First-principles data

At the WC level, RbAgTe in P63/mmc shows a calculated band gap of 0.34 eV. At the mTASK level, rhombohedral Ga3AlP2As2 in #160 (ε_biax = +3% in the (11-20) plane) shows a calculated band gap of 1.78 eV. At the HSE06 hybrid DFT level, rhombohedral NaICl6 in #148 shows a calculated band gap of 3.41 eV. According to HSE12, orthorhombic TaMoCN in #25 has a calculated band gap of 0.00 eV. According to HSE06 hybrid DFT, monoclinic indium disilicate (In2Si2O7) in #12 (under uniaxial strain of -2.4% in the [010] direction) has a calculated band gap of 4.76 eV. At the HSE06 hybrid DFT level, orthorhombic AgGaSTe in #24 (with the lattice vectors of AgInSTe) shows a calculated band gap of 1.16 eV. According to r2SCAN meta-GGA, tetragonal Ti4WCo5 in #123 has a calculated band gap of 0.00 eV. According to optB88-vdW, hexagonal Ti2RhCuAl2 in #187 has a calculated band gap of 0.00 eV. At the DFT-LDA level, rhombohedral Rb3K3Te2SSe3 in #146 shows a calculated band gap of 0.39 eV. According to BEEF-vdW, hexagonal trinickel silicide (Ni3Si) in #194 has a calculated band gap of 0.00 eV. When Ni3Si (Pm-3m) is measured, the band gap is 0 eV (metallic, no gap). At the r2SCAN meta-GGA level, tetragonal GaAl2Sb3 in #119 (at a pressure of 0.5 GPa) shows a calculated band gap of 1.07 eV. According to HSE06 hybrid DFT, Ge2Y2S5 in P-3m1 has a calculated band gap of 1.40 eV. At the DFT-LDA level, orthorhombic NaHO in #36 shows a calculated band gap of 3.29 eV. At the GW (G₀W₀@r2SCAN) level, TiSn3S6Se2 in C2/m shows a calculated band gap of 1.10 eV. At the evGW@r2SCAN level, rhombohedral HfGe4SiN8 in #160 shows a calculated band gap of 2.65 eV. According to HISS, tetragonal Mg5PdAl in #123 has a calculated band gap of 0.00 eV. According to HSE12, orthorhombic Ba2CuS3 in #71 has a calculated band gap of 0.00 eV. At the r2SCANh level, trigonal ScGa5N6 in #156 shows a calculated band gap of 3.17 eV. At the DFT (PBEsol) level, monoclinic Pb2Zn2Se3Te in #6 shows a calculated band gap of 0.63 eV. According to r2SCAN+SOC, hexagonal YAu5 in #191 has a calculated band gap of 0.00 eV. According to TPSS, cubic inverse perovskite Sr3SiO has a calculated band gap of 0.00 eV. When Sr3SiO (Pnma) is measured, the band gap is 0.84 eV (powder, diffuse reflectance). At the HSE06 hybrid DFT level, rhombohedral RbYSeTe in #160 shows a calculated band gap of 2.19 eV. According to HSE06 hybrid DFT, tetragonal WVSi2 in #99 has a calculated band gap of 0.00 eV. According to r2SCAN0, WZ indium phosphide (ε = +1.5% along [1-100], all other strain components zero) has a calculated band gap of 2.34 eV. Experimentally, InP (P63mc) has a band gap of 1.42 eV (nanostructure, 300 K, photoluminescence). According to HSE06 hybrid DFT, cubic Nb3Rh in #223 (under uniaxial strain of +1% in the [110] direction) has a calculated band gap of 0.00 eV. Experimentally, unstrained Nb3Rh (Pm-3n) has a band gap of 0 eV (a metal, no gap). At the r2SCAN meta-GGA level, BeMg3SeTe2S in Cm shows a calculated band gap of 2.02 eV. According to PBEsol0, triclinic In2GaAlSb3As in #1 ((001)-plane biaxial strain: +2%, cell clamped out of plane) has a calculated band gap of 1.27 eV. According to HISS, SrPtSi2 in R-3m has a calculated band gap of 0.00 eV. At the HISS level, hexagonal InGaSSe in #186 shows a calculated band gap of 2.01 eV. According to r2SCAN+D3(BJ), trigonal ordered GaTe0.25S0.75 in #156 (ε_biax = -1.5% in the (0001) plane) has a calculated band gap of 0.46 eV. According to WC, cubic Ca2AuSb in #225 has a calculated band gap of 0.17 eV. At the HSE06 hybrid DFT level, ScGaN2 in R-3m (at 2.5 GPa) shows a calculated band gap of 2.61 eV.